zinc-blende GaN / DFT (PBEsol) / total energy per atom referenced to the wurtzite (B4) structure 7.35 meV/atom / isotropic shear modulus μ (Hill approximation) 103.7 GPa / aggregate Young's modulus Y (VRH) 262.1 GPa / isotropic Poisson ratio (VRH) 0.264 / empirically predicted hardness HV 15.66 GPa / speed of sound (longitudinal, polycrystalline) 7.328 km s⁻¹; vs experimental value: Knoop hardness = 1830 kgf/mm², or 17.95 GPa (zincblende); GaN (F-43m): Young's modulus = 293 GPa (film, Berkovich nanoindentation); GaN (P63mc): shear modulus = 120 GPa (isotropic average), Poisson's ratio = 0.23 (biaxial strain, survey of literature data, x-ray lattice strain), longitudinal speed of sound = 7.8 km/s (from the single-crystal elastic constants)
O6Sn2TaTi (space group Pmm2, No. 25) / r²SCAN+rVV10 (remark: doubtful: a missing or small moment may come from starting with too little spin, or none) / mean density of states in a window of roughly ±0.2 eV centred on EF 0.312 states/eV per atom
Ag2Cl6Sn (space group Fm-3m, No. 225) / DFT (PBEsol) / volume per atom 23.7 A^3/atom
ordered AlTe0.5Se0.5, 2D form, +2% in-plane biaxial strain / PBE0@PBE (remark: doubtful) / electron affinity 3.17 eV